Calculated properties

We ran r2SCAN+rVV10 on wurtzite AlN with B on 16.7% of the cation sites ((0001) film at -3% biaxial strain, one quasi-random Al40B8N48 cell) (remark: not checked against measurements) and found that its unit-cell edge length a is 2.928 Å and its unit-cell edge c is 4.941 Å. When halite-type Ga₀.₇₅Sc₀.₂₅N with aluminum replacing 8.33% of the host cations (σ = 0, single SQS configuration, Ga₃₂Sc₁₂Al₄N₄₈) is calculated with DFT-LDA, the unit-cell edge length a is 4.241 Å. We ran DFT (PBEsol) on the 8-formula-unit CaTiO₃ perovskite supercell with 1 La substituted for Ca and 1 N for O (lowest-energy config. found, stress = 0, SG P1, pseudocubic a ≤ b ≤ c) (remark: not checked against measurements) and found that its unit-cell edge length a is 3.809 Å, its lattice constant b is 3.821 Å, its cell parameter along the c axis is 3.843 Å, its V/f.u. is 55.93 Å³, its average bond angle at the anions bridging octahedra is 154.6 degrees and its maximum lattice angle deviation from 90° is 0.8 degrees. We ran r2SCAN meta-GGA on BaAg₂Sn₂ (space group I4/mmm) and found that its lattice parameter along the a axis is 4.851 Å and its unit-cell edge length c is 11.494 Å. Experiment gives it a = 4.81, c = 11.35 Å (ThCr2Si2 type, X-ray diffraction). When sphalerite-type AlN with Mg and Si occupying 25% and 25% of the cation sublattice, respectively (σ = 0, single SQS configuration, Al₂₄Mg₁₂Si₁₂N₄₈) is calculated with DFT-LDA (remark: not checked against measurements), the unit-cell edge length a is 4.361 Å. We ran r2SCAN+rVV10 on polar orthorhombic HfO₂ (space group 29) with a cation-site Ce fraction of 6.25% (σ = 0, single SQS configuration, Hf₃₀Ce₂O₆₄) and found that its unit-cell edge length a is 5.252 Å, its b is 5.046 Å and its unit-cell edge c is 5.073 Å. When hexagonal Laves phase CaMg₂ is calculated with r2SCAN meta-GGA, the lattice parameter along the a axis is 6.227 Å and the unit-cell edge length c is 10.101 Å. Experiment gives it a = 6.22, c = 10.1 Å (MgZn2 type (C14)). When LaPd₂Ga₃ (space group P6/mmm) is calculated with r2SCAN meta-GGA, the lattice parameter along the a axis is 5.434 Å and the unit-cell edge length c is 4.301 Å. Measurements on LaPd2Ga3 (P6/mmm) find a = 5.444, c = 4.276 Å (diffraction). We ran r2SCAN+rVV10 on Ge-doped rutile TiO₂ (1 Ge replacing Ti in 8 formula units) (+2% biaxially strained (110) layer, C2/m symmetry, axes in the ideal rutile setting, a ≤ b) (remark: not checked against measurements; for one orientation of the dopants) and found that its unit-cell edge length a is 4.584 Å, its lattice constant b is 4.584 Å, its cell parameter along the c axis is 3.004 Å, its V/f.u. is 31.55 Å³ and its maximum lattice angle deviation from 90° is 1.6 degrees. When cubic Laves phase HfMo₂ is calculated with r2SCAN meta-GGA, the lattice parameter along the a axis is 7.5479 Å. When HfMo2 (Fd-3m) is measured, a = 7.545 Å (diffraction). When rock salt GaN with Zn on 4.17% of the cation sites and Zr on 4.17% of the cation sites (stress-free, one quasi-random Ga44Zn2Zr2N48 cell) is calculated with r2SCAN meta-GGA (remark: not checked against measurements), the unit-cell edge length a is 4.246 Å. When wurtzite GaN doped with 41.7% Sc on the cation sites, with the dopants aligned in continuous columns along the c axis (no external stress, supercell composition Ga₂₈Sc₂₀N₄₈) is calculated with r2SCAN meta-GGA, the unit-cell edge length a is 3.340 Å and the unit-cell edge c is 5.184 Å.